Compound  Space group  Case  Method  Calculated band gap E_g [eV]  measured
AlGaO3  R-3  biaxial ε_∥ = +1.6%, (0001) plane  PBEsol  3.38  AlGaO3 (alloy, R-3c): band gap = 6.45 eV (film, XPS energy-loss onset)
Ni6Ir2GeSi7  Pm  under biaxial strain of +1% in the (001) plane, other dimensions fixed  PBEsol  0.00  -
wurtzite MgTe  P63mc  at 3 GPa  GW (G0W0@PBE)  3.92  MgTe (β, wurtzite, P63mc) at ambient pressure: band gap = 3.49 eV (direct)
NiPtGe  Pm  biaxial ε_∥ = +1.6%, (010) plane  MS2  0.00  -